First-principles data

Q: What does PBEsol give for CaPdO3 (P63mc, #186)?
A: The ΔH_f is -1.43 eV atom⁻¹.

Task: estimate the PBEsol result for W2VSi2 (P4/mbm, #127).
Answer: bulk modulus K 242 GPa

Q: What does r2SCAN give for La2YO3 (P-3m1, #164) (biaxially strained by +2.4% in the (0001) plane) (remark: without LO-TO splitting)?
A: The highest Γ-point phonon frequency is 366 cm^-1.

Q: What does HSEsol give for BaMnWO6 (P312, #149) (-1% uniaxial strain parallel to [11-20])?
A: The highest spin magnetic moment among all atomic sites is 2.935 μB.

Task: estimate the r2SCAN result for rhombohedral bismuth (biaxially strained by -1.6% in the (11-20) plane).
Answer: DOS within ~0.2 eV of E_F 0.073 states/eV per atom, strain energy 3.044 meV/atom and direction-averaged in-plane stress σ_ip (positive for tension) -0.910 GPa

Q: What does r2SCAN+D3(BJ) give for TiP2O6F2 (P-3m1, #164)?
A: The atomic volume is 12.6 Å³ per atom.

Task: estimate the LDA result for Na4KH5 (R-3m, #166) (remark: doubtful: it includes the strain energy of another functional's geometry).
Answer: ΔH_f -0.29 eV atom⁻¹

Q: What does r2SCAN+D3(BJ) give for YZnSbS (R-3m, #166)?
A: The ΔH_f is -1.26 eV atom⁻¹.

Task: estimate the vdW-DF-C09 result for HfRuNiSi2 (I-4m2, #119).
Answer: theoretical electronic band gap 0.00 eV

Q: What does GW (G0W0@r2SCAN) give for MgO (Fm-3m) (+0.8% uniaxial strain along [110])?
A: The theoretical min. direct gap is 7.651 eV.
In experiments on unstrained MgO (Fm-3m), the band gap is 7.8 eV.

Task: estimate the r2SCAN result for AgAuAl2O4 (P-6m2).
Answer: unit cell dimension a 2.890 angstrom, c 12.24 angstrom, calculated density 7.931 g cm⁻³, average distance from each atom to its closest neighbor 1.967 angstrom, minimum first-shell coordination distance d_min of Al 1.916 angstrom and longest Al–neighbour distance in the first coordination sphere 1.921 angstrom

Task: estimate the PET-OMAD-S (machine-learned potential) result for RbLiZnF6 (P312, #149).
Answer: atomic volume 15.6 Å³ per atom

Task: estimate the TM result for 4H-copper (P63/mmc, #194) (remark: doubtful).
Answer: mean carrier speed at the Fermi energy 9.642 10⁵ m/s

Q: What does HSE06 give for ScCo2BSi (I4mm)?
A: The atomic volume is 11.5 Å³ per atom.

Task: estimate the HSE06 result for KScZr2O6 (Imm2, #44).
Answer: theoretical electronic band gap 5.31 eV

Q: What does M05 give for InAl2PAs2 (I-4m2, #119) (-3% uniaxial strain parallel to [110])?
A: The theoretical min. direct gap is 2.837 eV.

Task: estimate the r2SCAN result for Ag2CuPS4 (I-4, #82).
Answer: lowest optical-branch frequency at the BZ center (negative for an imaginary mode) 17.13 cm^-1, orientationally averaged electronic relative permittivity ε_r,∞ 7.351 and mean long-wavelength refractive index 2.711

Task: estimate the r2SCAN result for GaAl2InAs2PSb (Pm).
Answer: atomic volume 25.1 Å³ per atom

Task: estimate the HSE06 result for NbNi2Al3 (P4/mmm, #123).
Answer: DOS within ~0.4 eV of E_F 0.296 states/eV per atom

Task: estimate the r2SCAN result for Sr3BaS4 (Cmmm).
Answer: calculated density 3.779 g cm⁻³, average distance from each atom to its closest neighbor 3.045 angstrom, unit cell dimension a 8.698 angstrom, unit-cell parameter b 12.29 angstrom, c 4.343 angstrom and average Ba-site bond length (6 nearest neighbors) 3.131 angstrom

Q: What does SOGGA11 give for Rh2AgIn3 (P4/mmm, #123)?
A: The theoretical electronic band gap is 0.00 eV.

Q: What does r2SCAN give for SrPd2SiP (I4mm, #107) (lattice fixed to that of SrPd2GeP)?
A: The DOS within ~0.2 eV of E_F is 0.419 states/eV per atom.

Task: estimate the AM05 result for Ga7N3Sb4 (R3, #146).
Answer: DOS within ~0.4 eV of E_F 0.187 states/eV per atom

Task: estimate the PBEsol result for RuNi3Al4 (P4/mmm, #123) (remark: without LO-TO splitting).
Answer: highest Γ-point phonon frequency 389 cm^-1

Task: estimate the SOGGA result for Mg2Hg2S3Se (R3m).
Answer: theoretical electronic band gap 0.24 eV

Task: estimate the r2SCAN result for Cd2MgSTe2 (I-4m2, #119).
Answer: electron band mass 0.16 mₑ

Task: estimate the PBEsol result for SrNi2As2 (I4/mmm, #139) (biaxially strained by +1.5% in the (100) plane).
Answer: atomic volume 17.5 Å³ per atom

Q: What does N12 give for ScZrBi (P4/nmm, #129)?
A: The ΔH_f is -0.50 eV atom⁻¹.

Task: estimate the PBEsol result for tricopper arsenide (Pm-3m, #221).
Answer: atomic volume 22.9 Å³ per atom
In the lab, Cu3As (P-3c1) shows a volume of 13.48 Å³/atom (diffraction).

Q: What does HSE06 give for InAgSeTe (R-3m, #166)?
A: The atomic volume is 27.7 Å³ per atom.

Task: estimate the r2SCAN result for Sr4GeS5 (I4, #79) (remark: doubtful).
Answer: electron band mass 0.45 mₑ

Q: What does HSE06 give for cassiterite (tin dioxide) (biaxially strained by +3.6% in the (110) plane)?
A: The theoretical electronic band gap is 2.03 eV.
Experiment gives SnO2 (P42/mnm) a band gap of 3.5 eV (n-type electrode).